Simulation summary

At the DFT (r2SCAN) level, the (11$\bar{2}$0) surface of ordered Sn$_{0.25}$Ge$_{0.75}$ (space group P3m1) (6.2 Å film, hydrogen-capped) shows an electron affinity χ of 3.08 eV.
According to PET-OMAD-S (machine-learned potential), the v$_\text{Te}$ (q = 0) defect in a sheet of ordered PtSe$_{1.5}$Te$_{0.5}$ (24-atom cell, from the pure elements) has an E$_{f}$ of 1.91 eV.
At the DFT-PBE level, the Sn$_\text{Ge}$ (q = 0) defect (site 3 of 7) in ordered Sn$_{0.125}$Ge$_{0.875}$ (space group Pmm2) (32-atom cell, Sn-rich) shows an E$_{f}$ of 0.27 eV.
According to DFT-PBE, the (100) surface of IrCuAl4 (space group I422) (9.1 Å film) has a mean nearest-neighbour (NN) spacing of 2.489 Å, a film thickness (nucleus to nucleus) of 7.939 Å and a shortest nearest-neighbor distance of 2.448 Å.
According to DFT-PBEsol, the (110) surface of Al$_{2}$CoMn (space group P4/mmm) (7.9 Å film) has a magnetic moment per atom of 0.69 μB/atom.
According to PBE+D3(BJ), a free-standing 2D crystal of Se$_{4}$SnV (space group P2/m) (1 layer) has a mean nearest-neighbour (NN) spacing of 2.548 Å, a distance between the outermost atomic planes of 3.162 Å, a cell length a of 3.504 Å and a length of lattice vector b of 6.582 Å.
At the DFT (LDA) level, the v$_\text{Hf}$ (q = 0) defect (next to 4 C and 2 N) in C$_{3}$Hf$_{4}$N (space group Pm$\bar{3}$m) (32-atom cell, from the pure elements) (remark: doubtful: it includes the strain energy of another functional's geometry) shows an E$_{f}$ of 7.61 eV.
According to DFT (LDA), a free-standing 2D crystal of S$_{3}$SeSnV (space group Cm) (1 layer) (remark: doubtful) has an electron work function of 5.78 eV.
According to DFT-PBEsol, Ca$_{3}$MgSe$_{4}$ (space group Pm$\bar{3}$m) has a ΔE$_{f}$ of -1.81 eV atom⁻¹.
At the DFT (LDA) level, a free-standing 2D crystal of InS (space group P6$_{3}$/mmc) (1 layer) shows an ionisation energy of 6.41 eV.
According to DFT (r2SCAN), the Hf$_\text{Ta}$ defect (site 3 of 3) in C$_{4}$Si$_{2}$Ta$_{3}$Ti$_{3}$ (space group P3m1) (1 in 12) has a N(E) within ~0.4 eV of E$_{F}$ of 0.336 states/eV per atom.
At the PET-OMAD-S (machine-learned potential) level, the (110) surface of CNa (space group I4$_{1}$/acd) (7.1 Å film) shows a surface energy σ of 0.45 J/m².
According to DFT (LDA), a free-standing 2D crystal of BiCl$_{4}$Li (space group C2/m) (1 layer) has an electron affinity χ of 4.83 eV.
At the rigid-ion Morse (force field) level, Ba$_{2}$O$_{6}$SnTi (space group P4/mmm) shows a mean atomic volume of 13.4 Å³ per atom.
According to rev-vdW-DF2, a free-standing 2D crystal of rhombohedral GeSe (1 layer) has a calculated direct gap E$_{g}$,dir of 2.498 eV. In experiments on GeSe (Pnma), the smallest direct gap is 1.52 eV (nanostructure, 4 layers, diffuse reflectance).
According to MS2, the v$_\text{Nb}$ (q = 0) defect (site 1 of 2) in CaNb$_{2}$O$_{8}$Zr (space group C2) (24-atom cell) has a net spin magnetic moment per cell of 5 Bohr magnetons and a largest local spin magnetic moment μ$_{spin}$ of 0.889 Bohr magnetons.
At the PET-OMat-S (machine-learned potential) level, the (11-20) surface of Al2NP (space group R3m) (6.9 Å film) shows a surface energy σ of 0.49 J/m².
At the HSE06@PBE level, the (100) surface of tetragonal HfO$_{2}$ (7.1 Å film) shows an electron affinity χ of 1.45 eV. When HfO2 (phase not stated) is measured, the electron affinity is 2.7 eV.
At the PBEsol+D3 level, the (110) surface of β-GaN (6.4 Å film) (remark: doubtful: it includes the strain energy of another functional's geometry) shows a surface energy σ of 2.32 J/m².
According to DFT (r2SCAN), a free-standing 2D crystal of S$_{2}$V (space group P$\bar{3}$m1) (2 layers) has an electron work function of 5.62 eV.
According to TPSS, KRb3H4 (space group Pm-3m) (remark: doubtful: it includes the strain energy of another functional's geometry) has a mixing energy relative to RbH and KH in the Fm$\bar{3}$m structure of 5.959 meV/atom.
At the MACE-MPA-0 (machine-learned potential) level, the (11-20) surface of ZnSnN2 (space group P-6m2) (3.6 Å film) shows a surface energy σ of 1.07 J/m².
According to DFT-PBE, the (100) surface of LuSbZr (space group I4/mmm) (6.4 Å film) has a N(E) within ~0.2 eV of E$_{F}$ of 1.215 states/eV per atom.
At the PET-OMat-S (machine-learned potential) level, the (11$\bar{2}$0) surface of ordered FeSe$_{0.5}$Te$_{0.5}$ (space group P$\bar{6}$m2) (8.0 Å film) shows a surface energy σ of 0.15 J/m².
According to hybrid DFT (HSE06), a free-standing 2D crystal of GeSb$_{2}$Se$_{4}$ (space group R3m) (1 layer) (remark: doubtful) has an electron affinity χ of 4.68 eV.
According to DFT (r2SCAN), C$_{2}$TaY (space group R$\bar{3}$m) has a mean atomic volume of 13.2 Å³ per atom.
At the DFT-PBE level, the (100) surface of TaW (space group Cmmm) (4.9 Å film) shows a surface energy σ of 3.41 J/m².
At the DFT-PBE level, the (0001) surface of Fe$_{2}$Ni$_{9}$Pt (space group P$\bar{3}$m1) (18.6 Å film) shows a magnetic moment per atom of 0.98 μB/atom.
According to DFT-PBEsol, ScInGa2O6 (space group R3) has a cell length a of 5.209 Å and a lattice constant c of 13.89 Å.
At the PET-OMat-S+D3(BJ) (machine-learned potential) level, the Al$_\text{i}$ (q = 0) defect in Al$_{3}$BN$_{4}$ (space group Cmc2$_{1}$) (32-atom cell, from the pure elements) shows an E$_{f}$ of 5.62 eV.
According to DFT-PBE, ordered ZnTe$_{0.5}$Se$_{0.5}$ (space group P$\bar{4}$m2) has a calculated band gap E$_{g}$ of 0.80 eV. Measurements on ZnTe0.5Se0.5 (alloy, F-43m) find a band gap of 2.12 eV.
At the DFT (r2SCAN) level, a free-standing 2D crystal of ordered Sb$_{2}$S$_{0.5}$SeTe$_{1.5}$ (remark: doubtful) shows an electron affinity χ of 4.51 eV.